GGA-PBEsol gives Sn3GaPt2Ca2 (Cm, monoclinic) (at 0.5 GPa) a volume of 21.3 Å³ per atom.
GGA-PBEsol predicts that HgBeGe2As4 (Fmm2, orthorhombic) has a volume of 22.3 Å³ per atom.
r²SCAN predicts that VTa7 (Pmmm, orthorhombic) (-1.6% equibiaxial strain in (100)) has a volume of 17.3 Å³ per atom.
GGA-PBEsol predicts that Ga2Ag3 (C2/m, monoclinic) has a volume of 17.5 Å³ per atom.
MACE-MPA-0 (machine-learned potential) predicts that Ni3Ru3IrMo (P-4m2, tetragonal) has a volume of 13.1 Å³ per atom.
GGA-PBEsol gives Mn3Fe9NiPt2 (Cm) (remark: doubtful) a volume of 11.5 Å³ per atom.
SevenNet-l3i5 (machine-learned potential) predicts that Al4AgCoRu3 (Fmm2, orthorhombic) (+3.6% equibiaxial strain in (001)) has a volume of 14.5 Å³ per atom.
In the lab, unstrained NbS (P63/mmc) shows a volume of 15.42 Å³/atom (diffraction). MACE-MPA-0 (machine-learned potential) gives NiAs-type NbS (under uniaxial strain of -2.25% in the [11-20] direction) a volume of 15.6 Å³ per atom.
PET-OMat-S (machine-learned potential) gives ZnHgMg2SeTe3 (Pmm2, orthorhombic) a volume of 32.1 Å³ per atom.
Measurements on SnFe3 (P63/mmc) find a volume of 13.98 Å³/atom (diffraction). GGA-PBEsol gives hexagonal SnFe3 a volume of 13.2 Å³ per atom.
GGA-PBEsol gives Hf4N5 (C2/m) a volume of 12.6 Å³ per atom.
rev-vdW-DF2 gives Hf2AgCuK2Te6 (Amm2, orthorhombic) a volume of 29.1 Å³ per atom.
SevenNet-0+D3(BJ) (machine-learned potential) predicts that ordered AlTe0.5Se0.5 (P3m1, trigonal) has a volume of 27.2 Å³ per atom.
GGA-PBEsol predicts that ordered Sn0.5Ge0.5 (C2/m, monoclinic) (+0.8% equibiaxial strain in (001)) has a volume of 28.8 Å³ per atom.
When unstrained C8H12N4 (P-1) is measured, the volume is 9.86 Å³/atom (183 K, diffraction). PET-OMat-S+D3(BJ) (machine-learned potential) predicts that C8H12N4 (P-1, triclinic) (under uniaxial strain of -1.2% in the [001] direction) has a volume of 9.3 Å³ per atom.
r²SCAN predicts that ZnAuNi2 (P4/mmm, tetragonal) (at 5 GPa) has a volume of 12.5 Å³ per atom.
In the lab, C4H8N2O4 (C2/m) shows a volume of 9.35 Å³/atom (diffraction). HSE06+D3 predicts that C4H8N2O4 (C2/m, monoclinic) has a volume of 9.2 Å³ per atom.
MACE-MPA-0 (machine-learned potential) gives Co6IrRu (Pmm2, orthorhombic) a volume of 12.0 Å³ per atom.
When AuNb3 (Pm-3n) is measured, the volume is 17.56 Å³/atom (diffraction). LDA gives A15 AuNb3 a volume of 17.0 Å³ per atom.
GGA-PBEsol predicts that NiRu4Ge5 (C2/m, monoclinic) has a volume of 13.4 Å³ per atom.
HSE gives Pd2NpSi2 (I4/mmm, tetragonal) (+1.2% equibiaxial strain in (110)) (remark: not the ground state) a volume of 17.6 Å³ per atom.
GGA-PBEsol gives AlPd6Sb (Amm2, orthorhombic) (remark: doubtful: it relaxed to a cell whose proportions differ from the given one's by over 8%) a volume of 15.0 Å³ per atom.
GGA-PBEsol predicts that Pd2Co3 (R-3m, rhombohedral) (non-spin-polarized) has a volume of 12.0 Å³ per atom.
r²SCAN gives Mn4ScLuC4 (F222, orthorhombic) a volume of 10.8 Å³ per atom.